{"compound": "cubic CaZr₄S₈", "space_group": "#216", "method": "GGA-PBE", "calculated energy gap [eV]": 0.0}
{"compound": "rhombohedral NaH₆AsO₆", "space_group": "#146", "method": "r²SCAN+rVV10", "calculated energy gap [eV]": 4.8}
{"compound": "monoclinic Pd₃S₄Cl₂", "space_group": "#12", "method": "HSE", "calculated energy gap [eV]": 1.3}
{"compound": "rhombohedral BeGaAlO₄", "space_group": "#160", "method": "HSE", "calculated energy gap [eV]": 5.8}
{"compound": "rhombohedral TlTmTe₂", "space_group": "#166", "method": "r²SCAN+rVV10", "remark": "4f levels left out", "calculated energy gap [eV]": 0.8}
{"compound": "monoclinic TlCdVO₄", "space_group": "#8", "method": "r²SCAN", "calculated energy gap [eV]": 3.3}
{"compound": "monoclinic YBiO₂(TeO₃)", "space_group": "#8", "method": "r²SCANh", "calculated energy gap [eV]": 3.0}
{"compound": "Li3LuO3", "space_group": "P21/c", "method": "HSEsol", "calculated energy gap [eV]": 6.5}
{"compound": "BeCrO4", "space_group": "I-4", "method": "HSE", "calculated energy gap [eV]": 4.0}
{"compound": "monoclinic Na₂MgGeO₄", "space_group": "#7", "method": "HSE", "calculated energy gap [eV]": 5.2}
{"compound": "orthorhombic Sn₂SbSe₂I₃", "space_group": "#36", "method": "DD-RSH-CAM with spin-orbit coupling", "calculated energy gap [eV]": 1.5, "measured": "Sn2SbSe2I3 (phase not stated): band gap = 1.22 eV"}
{"compound": "monoclinic KMn₂Se₃", "space_group": "#12", "method": "HSE", "calculated energy gap [eV]": 2.3}
{"compound": "monoclinic LiSbS₂", "space_group": "#9", "method": "HSE", "calculated energy gap [eV]": 0.4}
{"compound": "monoclinic K₂Al₂O₃F₂", "space_group": "#12", "method": "HSE", "calculated energy gap [eV]": 5.8}
{"compound": "KSnSb", "space_group": "P63mc", "method": "HSE", "calculated energy gap [eV]": 0.7, "measured": "band gap = 0.54 eV (powder, diffuse reflectance)"}
{"compound": "rhombohedral SbAsTe₃", "space_group": "#161", "method": "HSE", "calculated energy gap [eV]": 1.2}
{"compound": "trigonal Ag₂TiBr₆", "space_group": "#162", "system": "start: r²SCAN", "method": "GW (G0W0@r²SCAN)", "calculated energy gap [eV]": 1.7}
{"compound": "monoclinic Li₂TlBO₃", "space_group": "#12", "method": "r²SCAN", "calculated energy gap [eV]": 2.4}
{"compound": "rhombohedral cesium germanium chloride", "method": "DD-r²SCANH with spin-orbit coupling", "calculated energy gap [eV]": 3.2}
{"compound": "SnF3", "space_group": "Pm-3m", "system": "no spin", "method": "r²SCAN", "calculated energy gap [eV]": 0.0}
{"compound": "monoclinic cobalt trifluoride", "space_group": "#15", "method": "r²SCANh", "calculated energy gap [eV]": 2.9}
{"compound": "orthorhombic Ca₅IrGe₂", "space_group": "#69", "method": "r²SCAN", "calculated energy gap [eV]": 0.0}
{"compound": "monoclinic PdRhSe₂Br₂", "space_group": "#12", "method": "HSE", "calculated energy gap [eV]": 0.9}
{"compound": "tetragonal Mg₂SnSe₄", "space_group": "#82", "method": "HSEsol", "calculated energy gap [eV]": 2.3}
{"compound": "hexagonal Rb₃Re₃AuAs₃", "space_group": "#176", "method": "HSE", "calculated energy gap [eV]": 0.0}
{"compound": "rhombohedral CsNa₂Cu₃P₂", "space_group": "#166", "method": "HSEsol", "calculated energy gap [eV]": 1.1}
{"compound": "K2MgP2", "space_group": "P-421m", "method": "HSE", "calculated energy gap [eV]": 2.0}
{"compound": "tetragonal Y₂BeB₂O₇", "space_group": "#113", "method": "HSE", "calculated energy gap [eV]": 7.1}
{"compound": "rhombohedral MgCdO₂", "space_group": "#166", "method": "r²SCANh", "calculated energy gap [eV]": 2.9}
{"compound": "elpasolite K₂LiScF₆", "space_group": "#225", "method": "HSE", "calculated energy gap [eV]": 9.5}
{"compound": "LaPO4", "space_group": "P6222", "method": "HSE", "calculated energy gap [eV]": 7.0, "measured": "LaPO4 (P21/c): band gap = 8.7 eV"}
{"compound": "monoclinic LiAg₂VO₄", "space_group": "#15", "method": "HSE", "calculated energy gap [eV]": 2.5}